CuNa5O4 (space group C2/m)
functional: PBEsol
remark: doubtful
mean electronic relative permittivity: 4.153
long-wavelength refractive index (mean over directions): 2.038

Al3Ga2P2Sb3 (space group R3m), pressure: 6 GPa
functional: DD-RSH-CAM
calculated band gap: 0.93 eV

MoN3Ti2Zr6 (space group C2/m), -3% [010] uniaxial strain, lateral dimensions fixed
functional: PBEsol
lowest optical phonon at the zone centre (negative if imaginary): 80.11 cm⁻¹

lithium tantalate (space group Pm-3m)
functional: revTPSS
volume: 12.3 Å³/atom
expt.: LiTaO3 (R3c): volume 10.56 Å³/atom (diffraction)

F2LaS2Sb (space group Pmn21)
functional: r2SCAN+D3(BJ)
lowest optical phonon at the zone centre (negative if imaginary): -79.25 cm⁻¹

rock-salt BaO (space group Fm-3m), -1.2% biaxial strain in the (001) plane
functional: r²SCAN
lowest optical phonon at the zone centre (negative if imaginary): 61.94 cm⁻¹
mean electronic relative permittivity: 3.892
long-wavelength refractive index (mean over directions): 1.973
birefringence (extraordinary less ordinary index): -0.014
expt.: unstrained BaO (rock-salt, Fm-3m): refractive index 1.98 (at 589 nm); unstrained BaO (rocksalt, Fm-3m): electronic permittivity 3.83

C3Si2W (space group P3m1)
functional: HSEsol
calculated band gap: 0.00 eV

GeIn4Sb2Se (space group I-42m), same cell size and shape as In4GeSb2Te
functional: r²SCAN
calculated band gap: 0.00 eV

CdGa4P4Se (space group R3m)
functional: LDA
remark: doubtful: it includes the strain energy of another functional's geometry
formation energy: -0.39 eV/atom

AgCaIr (space group Imma)
functional: PBEsol
remark: without LO-TO splitting
highest zone-center phonon frequency: 239 cm-1

Ge2IrRu (space group P4/mmm)
functional: MACE-MPA-0 (machine-learned potential)
volume: 14.2 Å³/atom

B2 potassium hydride
functional: LDA
volume: 17.0 Å³/atom
expt.: KH (Fm-3m): volume 23.15 Å³/atom (diffraction)

AgInMnZn (space group P4mm), -2.25% strain applied along the [110] axis
functional: HSE06
remark: doubtful: it relaxed to a cell whose proportions differ from the given one's by over 8%
lowest optical phonon at the zone centre (negative if imaginary): 64.93 cm⁻¹

Mg3O6Y2 (space group R3m)
functional: PBEsol
lowest optical phonon at the zone centre (negative if imaginary): 65.80 cm⁻¹
mean electronic relative permittivity: 3.621
long-wavelength refractive index (mean over directions): 1.903
birefringence (extraordinary less ordinary index): -0.040

Cd2Hg2ZnSe5 (space group Cm), +1.5% biaxial strain in the (001) plane
functional: PET-OMAD-S (machine-learned potential)
remark: without LO-TO splitting
highest zone-center phonon frequency: 204 cm-1

PPdY (space group P63/mmc)
functional: PBEsol
bulk modulus: 126 GPa